{"formula": "In4Al2P3As3", "sg": "Pmm2", "xc": "HSE06@PBE", "computed smallest direct gap [eV]": 1.381}
{"formula": "w-BN", "sg": "P63mc", "case": "+2% biaxial strain in the (11-20) plane, other dimensions held", "xc": "HSE06@PBE", "computed smallest direct gap [eV]": 9.670, "measured": "BN (hexagonal (h-BN), P63/mmc): smallest direct gap 6.45 eV (film, doped, 300 K, photocurrent excitation spectroscopy)"}
{"formula": "Co₄GeSi₃", "sg": "R3", "case": "-1.5% biaxial strain in the (0001) plane", "xc": "PET-OMAD-S (machine-learned potential)", "volume [Å³/atom]": 10.7}
{"formula": "B2 AlNi", "sg": "Pm3̄m", "xc": "revPBE", "volume [Å³/atom]": 12.3, "measured": "volume 11.96 Å³/atom (diffraction)"}
{"formula": "CuTi", "sg": "P6̄m2", "case": "at 2.5 GPa", "xc": "DFT (PBEsol)", "volume [Å³/atom]": 13.5, "measured": "CuTi (P4/mmm) at ambient pressure: volume 14.08 Å³/atom (diffraction)"}
{"formula": "ReW₃S₈", "sg": "P6̄m2", "case": "at 1.5 GPa", "xc": "DFT (PBEsol)", "density of states within about 0.4 eV of the Fermi level [states/eV per atom]": 0.263}
{"formula": "NbTaLiAgO₆", "sg": "R3", "xc": "SevenNet-l3i5 (machine-learned potential)", "energy of formation [eV/atom]": -2.21}
{"formula": "α-cristobalite-like CO₂", "xc": "rev-vdW-DF2", "hole mass (harmonic mean over directions) [m_e]": 1.431}
{"formula": "FeTiBa₂O₆", "sg": "P4/mmm", "case": "on the lattice of Sr2TiFeO6", "xc": "HSE06 hybrid DFT", "net moment [μB/atom]": 0.40}
{"formula": "cubic SrZrO3", "sg": "Pm-3m", "xc": "r2SCAN meta-GGA", "shear modulus (Hill average) [GPa]": 98.07, "Young's modulus (Hill average) [GPa]": 246.0, "elastic constant C11 [GPa]": 344.2, "elastic constant C12 [GPa]": 78.10, "elastic constant C44 [GPa]": 79.82, "measured": "SrZrO3 (perovskite, Pnma): Young's modulus 170 GPa"}
{"formula": "HfTi₄CN₄", "sg": "R3m", "xc": "r2SCAN meta-GGA", "density of states within about 0.2 eV of the Fermi level [states/eV per atom]": 0.370}
{"formula": "Cd₃Mg₅Se₈", "sg": "P222", "xc": "DFT (PBEsol)", "density [g/cm³]": 4.208, "mean distance to the nearest neighbour [Å]": 2.582, "lattice constant a [Å]": 5.973, "lattice constant b [Å]": 6.003, "lattice constant c [Å]": 12.00, "mean distance from the Se site to its 4 nearest neighbours [Å]": 2.595}
{"formula": "GaScYN₃", "sg": "P3m1", "xc": "DFT-LDA", "hole mass (harmonic mean over directions) [m_e]": 0.623}
{"formula": "CaCdSn2", "sg": "P4/mmm", "xc": "PET-OMat-S (machine-learned potential)", "volume [Å³/atom]": 26.3}
{"formula": "PtFeCa₂As₂", "sg": "Pmc2₁", "xc": "DFT (PBE)", "net moment [μB/atom]": 0.00}
{"formula": "AlSi₂TaO₈", "sg": "I4̄m2", "xc": "DFT (PBEsol)", "mean electron mass [m_e]": 1.15}
{"formula": "cubic perovskite TiBaO₃", "xc": "GW (G₀W₀@PBEsol)", "computed smallest direct gap [eV]": 3.248, "measured": "band gap 3.41 eV (thermal gap from high-temperature equilibrium conductivity (above 600 C), conductivity minimum vs PO2)"}
{"formula": "InScAlN₃", "sg": "P3m1", "xc": "HSE06 hybrid DFT", "computed smallest direct gap [eV]": 3.530}
{"formula": "ThSi", "sg": "P63/mmc", "case": "-3% uniaxial strain along [0001]", "xc": "PET-OMat-S (machine-learned potential)", "remark": "without LO-TO splitting", "top optical phonon [cm-1]": 275}
{"formula": "Mg2HfZrO6", "sg": "Amm2", "case": "at 12 GPa", "xc": "PET-OMAD-S+D3(BJ) (machine-learned potential)", "volume [Å³/atom]": 12.5}
{"formula": "AlIn₃Sb₄", "sg": "Cm", "case": "Cm order with 38% unlike pairs", "xc": "DFT (PBEsol)", "energy relative to the Cm order with 42% unlike pairs [meV/atom]": 0.087}
{"formula": "TaAlBa₂O₆", "sg": "P4/mmm", "xc": "HSE06@PBE", "computed band gap [eV]": 2.78}
{"formula": "ZnSiCl₆", "sg": "R3̄", "xc": "DFT (PBE)", "density [g/cm³]": 2.950, "mean distance to the nearest neighbour [Å]": 2.278, "lattice constant a [Å]": 6.076, "lattice constant c [Å]": 16.17, "mean distance from the Si site to its 6 nearest neighbours [Å]": 2.243}
{"formula": "Li2HgSn", "sg": "F-43m", "xc": "DFT (PBEsol)", "lowest optical phonon at the zone centre (negative if imaginary) [cm⁻¹]": 108.6}